Simulation summary

[PBE+U] rhombohedral ZnBeS2 (R3m, no. 160), (0001) plane strained biaxially by +2%: volume = 17.9 Å^3/atom
[GGA-PBE] SrRuO3 (I4/mcm), +1.2% biaxial strain in the (001) plane: volume = 12.6 Å^3/atom; vs experiment: unstrained SrRuO3 (Pnma): volume = 12.08 Å³/atom (diffraction)
[r²SCAN] ThAu (Cmcm), -1.5% biaxial strain in the (001) plane: volume = 25.8 Å^3/atom
[DFT-LDA] diamond cubic silicon (Fd-3m, no. 227): volume = 19.6 Å^3/atom; vs experiment: volume = 20.02 Å³/atom (300 K, diffraction)
[DFT-LDA] tetragonal HfTaSr2O6 (P4/mmm, no. 123), P = 5 GPa: volume = 12.7 Å^3/atom
[GGA-PBEsol] SnSi5Ge6 (Pmm2), -1.5% uniaxial strain along [100]: volume = 22.1 Å^3/atom
[SevenNet-0 (machine-learned potential)] magnetite (iron(II,III) oxide), (001) plane strained biaxially by +1.2% (remark: not the ground state): volume = 11.3 Å^3/atom; vs experiment: unstrained Fe3O4 (Fd-3m): volume = 10.58 Å³/atom (293 K, diffraction)
[GGA-PBEsol] rhombohedral Al2YLaO6 (R32, no. 155), (0001) plane strained biaxially by -1.2%: volume = 10.3 Å^3/atom
[GGA-PBE] monoclinic AlScCu2O4 (C2/m, no. 12): volume = 11.7 Å^3/atom
[GGA-PBEsol] cubic zirconia, P = 6 GPa: volume = 10.6 Å^3/atom; vs experiment: ZrO2 (Fm-3m) at ambient pressure: volume = 10.99 Å³/atom (diffraction)
[vdW-DF] orthorhombic tantalum pentoxide (Ta2O5) (Cmmm, no. 65): volume = 14.4 Å^3/atom; vs experiment: Ta2O5 (Pmmm): volume = 12.73 Å³/atom (diffraction)
[GGA-PBEsol] hexagonal Li2AsCl (P-6m2, no. 187): volume = 18.2 Å^3/atom
[r²SCAN] cubic Al2LuLaO6 (Fm-3m, no. 225): volume = 10.3 Å^3/atom
[PET-OMat-S (machine-learned potential)] antiperovskite AlGd3C: volume = 24.0 Å^3/atom
[PBE+D3(BJ)] monoclinic Mo2S3Se (C2/m, no. 12), (100) plane strained biaxially by +0.8%: volume = 18.2 Å^3/atom
[MACE-MPA-0 (machine-learned potential)] cubic Rh3La4 (I-43d, no. 220): volume = 26.1 Å^3/atom; vs experiment: volume = 25.70 Å³/atom (diffraction)
[GGA-PBE] tetragonal BiScBa2O6 (P4/mmm, no. 123): volume = 15.5 Å^3/atom
[GGA-PBEsol] monoclinic Al2GaScN4 (Cm, no. 8), uniaxial strain ∥ [010]: -3%: volume = 11.4 Å^3/atom
[PET-MAD-S 1.6 (machine-learned potential)] orthorhombic BiInCu6 (Pmm2, no. 25), (001) plane strained biaxially by +1.5%: volume = 15.0 Å^3/atom
[PET-OMat-S (machine-learned potential)] HfZrCo6B (P4mm), -3.6% biaxial strain in the (100) plane: volume = 11.5 Å^3/atom
[SevenNet-0 (machine-learned potential)] orthorhombic CoFe4 (Fmmm, no. 69), (001) plane strained biaxially by +2% (remark: doubtful: it relaxed to a cell whose proportions differ from the given one's by over 8%): volume = 11.1 Å^3/atom
[GGA-PBEsol] rhombohedral GaInS3 (R3c, no. 161): volume = 19.9 Å^3/atom
[MACE-MPA-0 (machine-learned potential)] tetragonal Sc2TiLaO6 (I-42m, no. 121): volume = 12.3 Å^3/atom
[GGA-PBEsol] rammelsbergite (nickel diarsenide) (Pnnm, no. 58), (001) plane strained biaxially by +0.8%: volume = 16.2 Å^3/atom; vs experiment: unstrained NiAs2 (Pnnm): volume = 16.29 Å³/atom (diffraction)